DFT results

crystal	space group	functional	clamped-ion permittivity ε_∞ computed with the r2SCAN functional	experiment
tetragonal thallium magnesium bromide Tl₂MgBr₄	#139	DFT-r2SCAN	4.00	-
monoclinic ordered BeIn₀.₇₅Al₁.₂₅S₄	#6	DFT-r2SCAN	6.16	-
rhombohedral sodium lutetium gold oxide Na₃Lu₄AuO₈	#166	DFT-r2SCAN	3.98	-
KCaCl3	R3c	DFT-r2SCAN	2.51	-
CsCl-type CsI	#221	DFT-r2SCAN	3.24	electronic permittivity = 3.04 (infrared optical spectra)
orthorhombic GaTeBr	#58	DFT-r2SCAN	5.97	-
rhombohedral PbSb₂Te₄	#166	DFT-r2SCAN	26.64	-
rutile MgF2	P42/mnm	DFT-r2SCAN	1.95	electronic permittivity = 1.9 (rutile)
monoclinic ordered LuTa₀.₅Nb₀.₅O₄	#3	DFT-r2SCAN	4.56	-
monoclinic Na₃SbO₄	#13	DFT-r2SCAN	3.01	-
monoclinic LaPCl	#14	DFT-r2SCAN	7.82	-
monoclinic rubidium copper oxide RbCu₃O₂	#15	DFT-r2SCAN	4.17	-
Ca3BN3	P4/mmm	DFT-r2SCAN	4.88	-
rocksalt-derived Mg₂NbN₃	#12	DFT-r2SCAN	8.35	-
rhombohedral Ca₂La₂N₃I	#166	DFT-r2SCAN	6.87	-
tetragonal sodium magnesium arsenide NaMgAs	#129	DFT-r2SCAN	6.63	-
Cs2SnI2Br4	Imm2	DFT-r2SCAN	3.76	-
monoclinic Mg₃TeSeS	#9	DFT-r2SCAN	4.43	-
triclinic sodium lithium molybdenum oxide NaLi₃MoO₅	#2	DFT-r2SCAN	3.65	-
wurtzite InP	#186	DFT-r2SCAN	9.36	InP (F-43m): electronic permittivity = 9.61
hexagonal potassium lead oxide K₂PbO₃	#193	DFT-r2SCAN	4.03	-
tetragonal calcium gold fluoride CaAu₂F₁₂	#115	DFT-r2SCAN	2.55	-
rhombohedral KOCN	#160	DFT-r2SCAN	2.01	-
monoclinic Li₂ZnSiSe₄	#7	DFT-r2SCAN	5.04	-